* Sn2NbBa3O9 (P-3m1, trigonal): vdW-DF-cx D(E) averaged from about 0.4 eV below to about 0.4 eV above E_F 0.251 states/eV per atom
* Al3LaC3 (P63/mmc, hexagonal): DFT (r2SCAN) D(E) averaged from about 0.4 eV below to about 0.4 eV above E_F 0.156 states/eV per atom
* InCuAuPd (F222, orthorhombic): WC D(E) averaged from about 0.4 eV below to about 0.4 eV above E_F 0.344 states/eV per atom
* 4Hb-TaS2, biaxial ε_∥ = +0.5%, (0001) plane: r²SCAN+D3(BJ) D(E) averaged from about 0.4 eV below to about 0.4 eV above E_F 0.520 states/eV per atom, strain energy per atom 0.756 meV per atom, average of the two in-plane principal stresses (tension taken as positive) 1.242 GPa
* AlCo2FeC (P4/mmm, tetragonal): DFT-PBEsol D(E) averaged from about 0.4 eV below to about 0.4 eV above E_F 0.818 states/eV per atom, spin polarization near the Fermi level -16.09 %, largest local spin magnetic moment μ_spin 0.378 μB
* famatinite-type Cu3SbSe4: LAK D(E) averaged from about 0.4 eV below to about 0.4 eV above E_F 0.292 states/eV per atom
* V3Zn6AlGa2 (C2/m): hybrid DFT (HSE06) D(E) averaged from about 0.4 eV below to about 0.4 eV above E_F 0.237 states/eV per atom, max. Γ phonon freq. (computed cell) 340.9 cm^-1, energy of mixing ΔE_mix (reference states: VZn2Ga and VZn2Al, both in space group P4/mmm) 1.070 meV per atom
* AlHf2TaB8 (P6/mmm, hexagonal): HISS+SOC D(E) averaged from about 0.4 eV below to about 0.4 eV above E_F 0.128 states/eV per atom
* VBaN3 (Cmcm, orthorhombic): DFT-PBEsol D(E) averaged from about 0.4 eV below to about 0.4 eV above E_F 0.232 states/eV per atom
* CuCd2Ti6 (Fmmm, orthorhombic): optPBE-vdW D(E) averaged from about 0.4 eV below to about 0.4 eV above E_F 0.909 states/eV per atom
* ScTeSe (P1, triclinic): hybrid DFT (HSE06) D(E) averaged from about 0.4 eV below to about 0.4 eV above E_F 0.267 states/eV per atom
* InAu9Sb2 (P-3m1, trigonal): r²SCAN+rVV10 (remark: doubtful) D(E) averaged from about 0.4 eV below to about 0.4 eV above E_F 0.300 states/eV per atom
* Sc4CuAgGa6 (Fmm2): BEEF-vdW D(E) averaged from about 0.4 eV below to about 0.4 eV above E_F 0.564 states/eV per atom
* ZrCuSn (P-6m2): SCAN D(E) averaged from about 0.4 eV below to about 0.4 eV above E_F 0.409 states/eV per atom
* AlTi5 (Cmmm, orthorhombic): TM D(E) averaged from about 0.4 eV below to about 0.4 eV above E_F 1.246 states/eV per atom
* VTa5Se4 (Cmmm, orthorhombic): rVV10 (remark: doubtful) D(E) averaged from about 0.4 eV below to about 0.4 eV above E_F 0.550 states/eV per atom
* bcc Cr: DFT (r2SCAN) D(E) averaged from about 0.4 eV below to about 0.4 eV above E_F 0.670 states/eV per atom, Voigt–Reuss–Hill shear modulus 128.9 GPa, Young's modulus (Voigt–Reuss–Hill average) 336.1 GPa, C11 550.8 GPa, C12 152.4 GPa, C44 95.62 GPa [measured: shear modulus 115 GPa (handbook value), Young's modulus 289 GPa (293 K), C11 339.8 GPa (bcc, 298 K), C12 67.8 GPa (bcc, single crystal, 298 K, adiabatic), C44 100 GPa (bcc)]
* Sc2NiMg (P4/mmm, tetragonal): DFT (r2SCAN) D(E) averaged from about 0.4 eV below to about 0.4 eV above E_F 0.727 states/eV per atom
* Nb2PtAl3 (P63/mmc), on the lattice of Nb2NiAl3: DFT (LDA) D(E) averaged from about 0.4 eV below to about 0.4 eV above E_F 0.367 states/eV per atom
* GaAlZn2La2 (Cm, monoclinic): N12 D(E) averaged from about 0.4 eV below to about 0.4 eV above E_F 0.640 states/eV per atom, energy of mixing ΔE_mix (reference states: LaZnAl and LaZnGa, both in space group Imm2) 0.870 meV per atom
* B6N5Sb (Pmm2, orthorhombic): DFT (LDA) D(E) averaged from about 0.4 eV below to about 0.4 eV above E_F 0.110 states/eV per atom
* L10 PdMn (P4/mmm, tetragonal), uniaxial strain ε = -1.5% along [110]: DFT (LDA) D(E) averaged from about 0.4 eV below to about 0.4 eV above E_F 0.648 states/eV per atom, largest local spin magnetic moment μ_spin 3.467 μB, strain energy per atom 1.989 meV per atom, uniaxial stress (+ tensile, − compressive) -2.951 GPa [measured: unstrained PdMn (CuAuI type, P4/mmm): ordered moment 4.4 μB (for Mn, 298 K, neutron diffraction)]
* Re3N (P-6m2, hexagonal): r²SCAN+rVV10 D(E) averaged from about 0.4 eV below to about 0.4 eV above E_F 0.415 states/eV per atom
* YLa2O3 (C2/m, monoclinic): HSE12 D(E) averaged from about 0.4 eV below to about 0.4 eV above E_F 0.330 states/eV per atom